Calculations on tetragonal BaAu2SnBi (space group I-4m2) with r²SCAN+rVV10 (remark: metallic, and in good metals electrons carry most of the heat) yield a B/G ratio of 4.17, a longitudinal sound velocity vL of 2.90 km s⁻¹, a transverse elastic wave velocity vt of 1.24 km s⁻¹, a mean sound velocity vm of 1.40 km s⁻¹, a θD of 138 K and a lower limit of lattice thermal conductivity of 0.33 W/m·K. With r²SCAN, we obtain for ScRh4ZnAl2 (space group P4/mmm) (remark: metallic, and in good metals electrons carry most of the heat) a B/G ratio of 1.95, a longitudinal sound velocity vL of 6.14 km s⁻¹, a transverse elastic wave velocity vt of 3.39 km s⁻¹, a mean sound velocity vm of 3.77 km s⁻¹, a θD of 467 K and a lower limit of lattice thermal conductivity of 1.2 W/m·K. With r²SCAN, we obtain for RbC2O2 (space group C2/m) a B/G ratio of 2.67, a longitudinal sound velocity vL of 3.39 km s⁻¹, a transverse elastic wave velocity vt of 1.70 km s⁻¹, a mean sound velocity vm of 1.90 km s⁻¹, a θD of 223 K and a lower limit of lattice thermal conductivity of 0.59 W/m·K. Calculations on cubic Sr2ScTaO6 (space group Fm-3m) with r²SCAN yield a B/G ratio of 1.62, a longitudinal sound velocity vL of 7.03 km s⁻¹, a transverse elastic wave velocity vt of 4.09 km s⁻¹, a mean sound velocity vm of 4.54 km s⁻¹, a θD of 571 K and a lower limit of lattice thermal conductivity of 1.5 W/m·K. With r²SCAN, we obtain for trigonal UB12H12 (space group P31c) a B/G ratio of 1.45, a longitudinal sound velocity vL of 4.35 km s⁻¹, a transverse elastic wave velocity vt of 2.61 km s⁻¹, a mean sound velocity vm of 2.88 km s⁻¹, a θD of 409 K and a lower limit of lattice thermal conductivity of 1.2 W/m·K. Calculations on Y2CuGa2Ge (space group P-6m2) with r²SCAN (remark: metallic, and in good metals electrons carry most of the heat) yield a B/G ratio of 1.53, a longitudinal sound velocity vL of 5.13 km s⁻¹, a transverse elastic wave velocity vt of 3.03 km s⁻¹, a mean sound velocity vm of 3.36 km s⁻¹, a θD of 367 K and a lower limit of lattice thermal conductivity of 0.84 W/m·K. Calculations on orthorhombic LiTaO3 (space group Pnma) with r²SCAN yield a B/G ratio of 1.14, a longitudinal sound velocity vL of 4.97 km s⁻¹, a transverse elastic wave velocity vt of 3.16 km s⁻¹, a mean sound velocity vm of 3.47 km s⁻¹, a θD of 478 K and a lower limit of lattice thermal conductivity of 1.3 W/m·K. In the lab, LiTaO3 (R3c) shows a longitudinal speed of sound of 6.16 km/s and a Debye temperature of 504 K (from elastic constants, tantalum-rich crystal). In the lab, LiTaO3 (trigonal, R3c) shows a transverse speed of sound of 3.514 km/s (298 K, Hill average of single-crystal elastic constants). With r²SCAN, we obtain for orthorhombic Li5NBr2 (space group Immm) a B/G ratio of 1.58, a longitudinal sound velocity vL of 4.56 km s⁻¹, a transverse elastic wave velocity vt of 2.67 km s⁻¹, a mean sound velocity vm of 2.96 km s⁻¹, a θD of 341 K and a lower limit of lattice thermal conductivity of 0.83 W/m·K. Calculations on orthorhombic Sr2Ni5Cu5 (space group Pmmm) with r²SCAN (remark: metallic, and in good metals electrons carry most of the heat) yield a B/G ratio of 2.12, a longitudinal sound velocity vL of 4.98 km s⁻¹, a transverse elastic wave velocity vt of 2.68 km s⁻¹, a mean sound velocity vm of 2.99 km s⁻¹, a θD of 364 K and a lower limit of lattice thermal conductivity of 0.96 W/m·K. Calculations on triclinic Sr13Ni2 (space group P-1) with r²SCAN (remark: metallic, and in good metals electrons carry most of the heat) yield a B/G ratio of 1.64, a longitudinal sound velocity vL of 2.95 km s⁻¹, a transverse elastic wave velocity vt of 1.71 km s⁻¹, a mean sound velocity vm of 1.90 km s⁻¹, a θD of 155 K and a lower limit of lattice thermal conductivity of 0.27 W/m·K. With r²SCAN+rVV10, we obtain for anti-Th3P4-type Tb4Bi3 (remark: metallic, and in good metals electrons carry most of the heat) a B/G ratio of 1.99, a longitudinal sound velocity vL of 3.25 km s⁻¹, a transverse elastic wave velocity vt of 1.78 km s⁻¹, a mean sound velocity vm of 1.99 km s⁻¹, a θD of 192 K and a lower limit of lattice thermal conductivity of 0.40 W/m·K. Calculations on Mg4Au5Bi (space group P4/mmm) with r²SCAN (remark: metallic, and in good metals electrons carry most of the heat) yield a B/G ratio of 4.06, a longitudinal sound velocity vL of 3.18 km s⁻¹, a transverse elastic wave velocity vt of 1.37 km s⁻¹, a mean sound velocity vm of 1.55 km s⁻¹, a θD of 173 K and a lower limit of lattice thermal conductivity of 0.46 W/m·K. Calculations on monoclinic AgAl(SO4)2 (space group C2/m) with r²SCAN yield a B/G ratio of 2.12, a longitudinal sound velocity vL of 4.90 km s⁻¹, a transverse elastic wave velocity vt of 2.64 km s⁻¹, a mean sound velocity vm of 2.95 km s⁻¹, a θD of 382 K and a lower limit of lattice thermal conductivity of 1.1 W/m·K. Calculations on La2Pt4Ga3P (space group P-4m2) with r²SCAN (remark: metallic, and in good metals electrons carry most of the heat) yield a B/G ratio of 7.24, a longitudinal sound velocity vL of 3.72 km s⁻¹, a transverse elastic wave velocity vt of 1.27 km s⁻¹, a mean sound velocity vm of 1.44 km s⁻¹, a θD of 161 K and a lower limit of lattice thermal conductivity of 0.49 W/m·K. Calculations on tetragonal Sr3Co2O4Cl2 (space group I4/mmm) with r²SCAN+U yield a B/G ratio of 1.69, a longitudinal sound velocity vL of 5.23 km s⁻¹, a transverse elastic wave velocity vt of 3.01 km s⁻¹, a mean sound velocity vm of 3.34 km s⁻¹, a θD of 392 K and a lower limit of lattice thermal conductivity of 0.97 W/m·K. Calculations on cubic Pd2ZrIn (space group Fm-3m) with r²SCAN (remark: metallic, and in good metals electrons carry most of the heat) yield a B/G ratio of 4.26, a longitudinal sound velocity vL of 4.52 km s⁻¹, a transverse elastic wave velocity vt of 1.91 km s⁻¹, a mean sound velocity vm of 2.16 km s⁻¹, a θD of 246 K and a lower limit of lattice thermal conductivity of 0.68 W/m·K. When it is measured, the Debye temperature is 236 K (Heusler, ceramic, calorimetric, specific heat).